Simulation summary

With PBEsol, we obtain for Pb5MgSe3S3 (P4/mmm) a D_calc of 7.410 g/cc, an average nearest-neighbor distance of 2.846 angstrom, a lattice parameter a of 4.193 angstrom, a cell length c of 17.76 angstrom and a mean distance d_avg of the 6 nearest atoms from the Mg site of 2.852 angstrom.
With HSE06, we obtain for SnSi4O9 (C2) (at 1.5 GPa) (remark: doubtful) an electron band mass of 1.38 mₑ.
Calculations on WNi4Al (F-43m) with PBEsol yield a bulk modulus B of 239 GPa.
Calculations on MnCr2SnSe6 (R3) (on the lattice of MnCr2GeSe6) with HSE06 yield a calculated energy gap of 0.66 eV.
Calculations on HfFe5 (F-43m) (+1% biaxial strain in the (001) plane) with PBEsol yield a total magnetic moment per atom of 1.69 μ_B/atom.
With SOGGA, we obtain for Pt4CuZn3 (I4/mmm) a DOS near EF (about ±0.2 eV) of 0.279 states/eV per atom.
With HSE06, we obtain for AgInSiSe4 (I-4) a mean atomic volume of 26.3 Å3/atom.
Calculations on Ni4GaSn2Sb (I4/mmm) with SOGGA11 yield a mean atomic volume of 18.3 Å3/atom.
With r²SCAN, we obtain for Ga2Al2BP5 (R3m) (on the lattice of Ga2Al2BAs5) an average nearest-neighbor distance of 2.323 angstrom and a mean first-shell distance at the P site of 2.389 angstrom.
Calculations on Sr3Ca3Zn2 (Pmmm) with PET-OMat-S (machine-learned potential) yield an energy relative to the ordered Pmma structure of 1.219 meV per atom.
With WC, we obtain for TiVN2 (C2/m) (-0.75% uniaxial strain along [001]) a calculated energy gap of 0.00 eV.
Calculations on AsTlF6 (R-3) with PBEsol yield a formation energy per atom of -1.90 eV/atom.
With HSE06, we obtain for CsMg3CdSb3 (Pmm2) a calculated energy gap of 1.20 eV.
Calculations on Sn7S2Se2Te3 (R-3m) (+2.4% biaxial strain in the (0001) plane, other dimensions held) with SG4 yield a strain energy of 11.34 meV per atom and an average in-plane stress (tensile positive) of 2.704 GPa.
In experiments on unstrained Mn2CoGe (F-43m), the saturation moment per atom is 0.7475 μB (polycrystal, 5 K, SQUID). With HSE06, we obtain for Mn2CoGe (P4/mmm) (-3% biaxial strain in the (001) plane) (remark: doubtful: it relaxed to a cell whose proportions differ from the given one's by over 8%) a total magnetic moment per atom of 2.53 μ_B/atom.
With PBEsol, we obtain for Pt2Al (Pmma) (-1.5% biaxial strain in the (001) plane) a DOS near EF (about ±0.4 eV) of 0.231 states/eV per atom, a strain energy of 8.353 meV per atom and an average in-plane stress (tensile positive) of -6.200 GPa.